First-principles data

cubic LaAlO3 (No. 221) by DFT-PBEsol → median energy of the optical transitions 8.638 eV
RbIn3I4 (No. 65) by DFT-r2SCAN → volume 44.7 Å³/atom
ilmenite-type NiTiO3 by mBJ → net moment 0.40 μB/atom; vs experimental value: saturation moment per atom 0.446 μB (in a saturating field, 1.5 K, pulsed-field magnetisation)
Al2GeSe (No. 122) by DFT-r2SCAN → volume 23.6 Å³/atom